(10-10) h-magnesium oxide surface (space group P63/mmc, hexagonal), 18.3 Å film by PBE -> ionization energy 5.23 eV; vs lab value: MgO (Fm-3m): ionisation energy = 9.1 eV (UPS)
tetradymite-type Bi2Se2Te, ultrathin sheet, 2 layers by PBE0@PBE -> ionization energy 6.09 eV
zinc-blende SnC (space group F-43m), (110) surface, 3.6 Å film, hydrogen-capped by HSE06@PBE -> ionization energy 5.49 eV
(11-20) Cd2SeTe surface (space group R3m, rhombohedral), 8.9 Å film by PBEsol -> ionization energy 5.48 eV
(110) zinc-blende cadmium telluride surface, 6.9 Å film by PBE+D3 -> ionization energy 5.21 eV; vs lab value: ionisation energy = 5.78 eV ((110) face)
(100) GaAl2P3 surface (space group I-4m2, tetragonal), 5.8 Å film by r²SCAN -> ionization energy 5.80 eV
diamond (carbon), (111) surface plane, 6.2 Å film, hydrogen-capped by HSE06 -> ionization energy 4.47 eV
Sb4Se3Te3 (space group C2/m), sheet, 1 layer by LDA -> ionization energy 5.35 eV
(100) orthorhombic magnesium silicon nitride surface, 13.2 Å film by PBEsol+D3 -> ionization energy 4.68 eV
(11-20) Na2Li2TeSe surface (space group R3m, rhombohedral), 7.1 Å film by PBEsol+D3(BJ) -> ionization energy 4.63 eV
r-boron nitride (space group R3m, rhombohedral), ultrathin sheet, 4 layers by HSE06@PBE (remark: doubtful) -> ionization energy 6.27 eV
ilmenite NiTiO3 (space group R-3), (0001) surface, 9.0 Å film by PBEsol (remark: not the ground state) -> ionization energy 6.95 eV
(100) SnSi2Ge3 surface (space group I-4m2, tetragonal), 6.1 Å film, hydrogen-capped by PBEsol -> ionization energy 4.47 eV
InGa4P3As2 (space group R3m), (11-20) surface, 6.0 Å film by PBE -> ionization energy 5.23 eV
(001) B1 lithium fluoride surface, 16.0 Å film by rSCAN -> ionization energy 8.18 eV; vs lab value: LiF (Fm-3m): ionisation energy = 12.3 eV (approximate; called work function, vacuum level to valence band top)
alpha-quartz GeO2 (space group P3121), (0001) surface, 7.7 Å film by r2SCAN+rVV10 -> ionization energy 8.66 eV
(110) Na2PtH6 surface (space group Fm-3m, cubic), 10.2 Å film by PBEsol -> ionization energy 6.13 eV
(10-10) Al5GaN6 surface (space group P31m, trigonal), 9.4 Å film by PBEsol -> ionization energy 5.89 eV
(0001) beta-silicon nitride surface, 7.3 Å film by LAK -> ionization energy 6.02 eV
(100) Cd4ZnTe5 surface (space group Imm2, orthorhombic), 4.6 Å film by LDA -> ionization energy 5.57 eV
(010) CaCd2C3N6 surface (space group C2/m, monoclinic), 5.3 Å film by SCAN -> ionization energy 5.39 eV
calcium bromide (CaBr2), (001)-oriented film, about 11 Å thick by LAK -> ionization energy 6.75 eV
hafnia (HfO2) (space group C2/m, monoclinic), (100) surface plane, 18.9 Å film by PBE0@PBE -> ionization energy 7.29 eV
(001) monoclinic GaAlO3 surface (space group C2/m, monoclinic), 22.0 Å film by LDA -> ionization energy 7.11 eV